platinum(IV) sulfide in Pbca, atomically thin sheet, 4-layer-thick film by TPSS -> calculated energy gap 1.34 eV [experiment: PtS2 (1T layered, P-3m1): band gap 1.03 eV (few layers, film, 3.8 nm, 77 K, STS)]
TiMoN in I41md, (110) surface, 5.9 Å film by r2SCAN meta-GGA -> calculated energy gap 0.00 eV
PbAl2ZrO6 in P-3m1 by DFT (PBEsol) -> calculated energy gap 0.68 eV
Fe2IrAl3(110) in P4/mmm, film 4.1 angstroms in thickness by HSE06 hybrid DFT -> calculated energy gap 0.00 eV
MgYZn in P-62m by HSE06 hybrid DFT -> calculated energy gap 0.00 eV
MgZn2S2Se(100) in Imm2, film 5.8 angstroms in thickness by rev-vdW-DF2 -> calculated energy gap 2.16 eV
Ti5WGe2Si2(100) in Cmmm, film 3.5 angstroms in thickness by HSEsol -> calculated energy gap 0.00 eV
CaPtCuGa2 in I-4m2 by DFT (PBEsol) -> calculated energy gap 0.00 eV
Mg2Ir3Zn6, (100)-oriented slab, thickness t ≈ 9 Å (ordered-cell indices) by BEEF-vdW -> calculated energy gap 0.00 eV
Fe11Si in Cmmm, (010) surface, 11.8 Å film by HSE06 hybrid DFT -> calculated energy gap 0.00 eV
Ni3AuZn2(110) in P4/mmm, film 7.9 angstroms in thickness by AM05 -> calculated energy gap 0.00 eV
Mg2SSe in I-42d, (110) surface, 10.2 Å film by HSE06 hybrid DFT -> calculated energy gap 3.87 eV
delafossite PdCoO2 in R-3m, (11-20) surface, 8.4 Å film by BEEF-vdW -> calculated energy gap 0.00 eV [experiment: bulk PdCoO2 (R-3m): band gap 0 eV (a metal, no gap)]
Pd3CuIn2(110) in P4/mmm, film 6.9 angstroms in thickness by DFT (PBEsol) -> calculated energy gap 0.00 eV
YbB6 in Pm-3m, (110) surface, 8.7 Å film by N12-SX (remark: 4f levels left out) -> calculated energy gap 0.00 eV [experiment: bulk YbB6 (cubic hexaboride (CsCl-type arrangement), Pm-3m): band gap 0.32 eV (single crystal, 30 K, ARPES with K-dosing and non-parabolic dispersion fits)]
SrLaCuSe3 in P21/m, (010) surface, 8.2 Å film by HISS+SOC -> calculated energy gap 2.81 eV
silver sulphide in P212121 by PBEsol+D3 -> calculated energy gap 0.00 eV [experiment: Ag2S (α, P21/c): band gap 0.9 eV (bulk, approximate value)]
ordered YSi1.5Ge1.5 in C2/m by HSE06 hybrid DFT -> calculated energy gap 0.00 eV
YZr4N4(001) in I4/m, film 4.5 angstroms in thickness by HSE06 hybrid DFT -> calculated energy gap 0.00 eV
LuLi4Ag in P6/mmm by HSE06 hybrid DFT -> calculated energy gap 0.00 eV
low-temperature orthorhombic sodium cyanide(001) in Pmmn, film 14.6 angstroms in thickness by HISS -> calculated energy gap 6.96 eV
GaBN2 in P3m1 by LAK -> calculated energy gap 3.99 eV
InAlPSb(11-20) in R3m, film 6.3 angstroms in thickness by HSE06 hybrid DFT -> calculated energy gap 0.85 eV
InAlS3 in C2/m by r2SCAN+D3(BJ)-ATM -> calculated energy gap 1.88 eV
MgHfSn2 in R-3m, (10-10) surface, 3.8 Å film by HSE06 hybrid DFT -> calculated energy gap 0.00 eV
Ti2V2Cu in Fmmm by HISS -> calculated energy gap 0.00 eV
KAuSe in Cmcm, (010) surface, 12.2 Å film by HSE12s -> calculated energy gap 2.76 eV
LiLa2TaO6 in R-3, (11-20) surface, 11.3 Å film by mBEEF (remark: doubtful: the cells may differ in a second way, such as a distortion that only some of them made, so their differences needn't come from the stated change) -> calculated energy gap 4.30 eV
TiCoSn in Pnma by r2SCAN+rVV10 -> calculated energy gap 0.00 eV
AgBSe2(110) in I-42d, film 10.0 angstroms in thickness by HSE06 hybrid DFT -> calculated energy gap 2.56 eV
gallium antimonide, (100)-oriented slab, about 14 Å thick, with arsenic in place of the outermost antimony by HSE06 hybrid DFT -> calculated energy gap 0.00 eV
mercuric sulfide in Pnma by DSH -> calculated energy gap 2.63 eV [experiment: HgS (P3121): band gap 2.0 eV (red form)]